First-principles data

Task: estimate the DFT-PBEsol result for Ti3Rh5 intermetallic (P4/mmm, tetragonal).
Answer: lowest zone-center optical phonon frequency (negative if imaginary) 60.64 cm^-1

Task: estimate the DFT-HSE06 result for the hafnium niobium nickel silicide HfNbNiSi3 (Amm2, orthorhombic).
Answer: N(E) within ~0.2 eV of EF 0.293 states/eV per atom, shear modulus (VRH average) 76.74 GPa, Young's modulus (Voigt–Reuss–Hill average) 197.4 GPa, ν_VRH 0.286, longitudinal sound speed in the polycrystalline material 5.831 km/s and isotropic aggregate VS 3.193 km/s

Task: estimate the r2SCAN+D3(BJ) result for the titanium tantalum tungsten nitride TiTa2W3N6 (P3m1, trigonal).
Answer: ΔEf -0.9 eV atom⁻¹

Task: estimate the r2SCAN+D3(BJ)-ATM result for BaYAgS2Se (Cmcm, orthorhombic) (remark: doubtful: it includes the strain energy of another functional's geometry).
Answer: ΔEf -1.9 eV atom⁻¹

Q: What does DFT-r2SCAN give for Ca2Mn3As2O2 (I-4m2)?
A: The N(E) within ~0.2 eV of EF is 0.272 states/eV per atom, the spin polarisation near the Fermi level is -19.67 % and the highest spin magnetic moment among all atomic sites is 3.903 μ_B.

Q: What does DFT-r2SCAN give for Ba2O5I (C2, monoclinic) (with the lattice vectors of Sr2O5I)?
A: The average of the 6 shortest interatomic distances from the Ba site is 2.584 Å.

Q: What does PBEsol+DMFT give for V2Co3 intermetallic (I4/mmm, tetragonal) (under an applied pressure of 4 GPa)?
A: The maximum long-time d-shell magnetic moment in the paramagnetic phase is 0.459 μ_B, the largest instantaneous d-shell moment m_inst is 1.880 μ_B and the quasiparticle mass renormalisation is 1.635.

Q: What does DFT-r2SCAN give for In2Ga3P2Bi3 (R3m, rhombohedral)?
A: The N(E) within ~0.2 eV of EF is 0.086 states/eV per atom.

Task: estimate the PET-MAD-S 1.6+D3(BJ) (machine-learned potential) result for Al4PAs3 (P-4m2).
Answer: bulk modulus K 73 GPa

Q: What does DFT-PBEsol give for CoNi4Al5 intermetallic (P4/mmm, tetragonal)?
A: The ΔEf is -0.7 eV atom⁻¹.

Task: estimate the MACE-MPA-0 (machine-learned potential) result for Ba2TaSnO6 (P4/mmm) (+1.5% uniaxial strain along [110]).
Answer: lowest zone-center optical phonon frequency (negative if imaginary) -90.95 cm^-1

Q: What does r2SCAN+D3(BJ) give for 1T-HfSe2 (P-3m1) (+2% uniaxial strain along [0001], other dimensions held)?
A: The energy difference ΔE with respect to the unstrained lattice is 0.906 meV/atom and the stress along the uniaxial loading direction (positive for tension) is 0.631 GPa.

Q: What does DFT-r2SCAN give for InGa2Al (P4/mmm)?
A: The N(E) within ~0.2 eV of EF is 0.411 states/eV per atom.

Q: What does DFT-HSE06 give for BaSrZn2O2S2 (P3m1, trigonal)?
A: The computed smallest valence-to-conduction band gap at the same k-point is 3.731 eV.

Q: What does DFT-PBEsol give for AgCu2AsTe4 (I-42m, tetragonal)?
A: The bulk modulus K is 57 GPa.

Q: What does HSEsol give for ZnIn3SbTe4 (P1, triclinic)?
A: The computed smallest valence-to-conduction band gap at the same k-point is 1.373 eV.

Task: estimate the evGW@r2SCAN result for NaH3N3C3O3Cl (R3m).
Answer: computed bandgap energy 9.6 eV

Task: estimate the DFT-r2SCAN result for In2AlNSb2 (P3m1, trigonal).
Answer: N(E) within ~0.2 eV of EF 0.165 states/eV per atom, direction-averaged Drude plasma frequency 2.074 eV, basal-plane Drude plasma energy ħω_p 2.233 eV, ħω_p,c 1.712 eV, direction-averaged resistivity scaling figure of merit (ρ0λ) 63.81 10⁻¹⁶ Ω m² and (ρλ)_ab 56.59 10⁻¹⁶ Ω m²

Q: What does DFT-PBEsol give for alpha-MoB2 (P6/mmm)?
A: The N(E) within ~0.4 eV of EF is 0.478 states/eV per atom.

Task: estimate the DFT (LDA) result for the mercury scandium gold silicide HgScAu2Si2 (P-6m2, hexagonal) ((0001) in-plane biaxial strain of +3%).
Answer: N(E) within ~0.2 eV of EF 0.308 states/eV per atom, energy difference ΔE with respect to the unstrained lattice 18.13 meV/atom and average in-plane normal stress (+ tensile, − compressive) 5.593 GPa

Q: What does DFT-HSE06 give for SrAuZn2Sn intermetallic (I4mm, tetragonal)?
A: The N(E) within ~0.2 eV of EF is 0.280 states/eV per atom.

Q: What does DFT-PBEsol give for the cesium potassium sulfide Cs3KS2 (P-4m2, tetragonal)?
A: The elastic modulus C13 is 10.04 GPa, the elastic modulus C33 is 28.92 GPa, the elastic modulus C44 is 4.01 GPa, the ν_VRH is 0.340, the longitudinal sound speed in the polycrystalline material is 2.667 km/s and the isotropic aggregate VS is 1.312 km/s.

Q: What does DFT-HSE06 give for K3RbMg4Bi4 intermetallic (I4mm, tetragonal)?
A: The crystal density is 4.570 g cm⁻³, the average nearest-neighbor distance is 3.227 Å, the lattice constant a is 6.953 Å, the lattice parameter c is 17.08 Å, the mean Rb–neighbor distance (9 nearest neighbors) is 3.816 Å and the mean K–neighbor distance (9 nearest neighbors) is 3.774 Å.

Task: estimate the DFT-r2SCAN result for Ga6P3NSb2 (Cm).
Answer: N(E) within ~0.4 eV of EF 0.067 states/eV per atom and max. Γ phonon freq. (computed cell) 519.8 cm^-1

Task: estimate the DFT-r2SCAN result for Ag2SiSeTe2 (Cmc21).
Answer: crystal density 5.629 g cm⁻³, average nearest-neighbor distance 2.508 Å, lattice constant a 13.15 Å, b lattice parameter 7.513 Å, lattice parameter c 6.906 Å and average of the 4 shortest interatomic distances from the Si site 2.441 Å

Q: What does DFT-HSE06 give for MgHg2Zn3S6 (P3m1) (at 1 GPa)?
A: The lowest zone-center optical phonon frequency (negative if imaginary) is 22.47 cm^-1.

Task: estimate the AM05 result for Rb2Li2ThO4 (C2/m) (remark: doubtful).
Answer: directionally averaged hole effective mass (harmonic mean) 3.215 m_0

Task: estimate the vdW-DF2 result for LaCuS2 (Pmma).
Answer: cell volume per atom 27 Å^3/atom
When LaCuS2 (P21/c) is measured, the volume is 20.70 Å³/atom (diffraction).

Q: What does DFT-HSE06 give for full-Heusler TiFe2Sn (applied [001]–[110] shear of +3.6%)?
A: The computed bandgap energy is 1.4 eV.

Task: estimate the DFT-HSE06 result for L12 VPt3 (under uniaxial strain of -3% in the [001] direction).
Answer: lowest zone-center optical phonon frequency (negative if imaginary) 116.2 cm^-1

Task: estimate the optB88-vdW result for MgIn2Sc3Cu6 intermetallic (Immm, orthorhombic) (remark: doubtful: it includes the strain energy of another functional's geometry).
Answer: ΔEf -0.3 eV atom⁻¹

Task: estimate the rVV10 result for the zirconium titanium selenide ZrTiSe4 (P2/m, monoclinic) ((100) in-plane biaxial strain of -3%).
Answer: computed bandgap energy 0.0 eV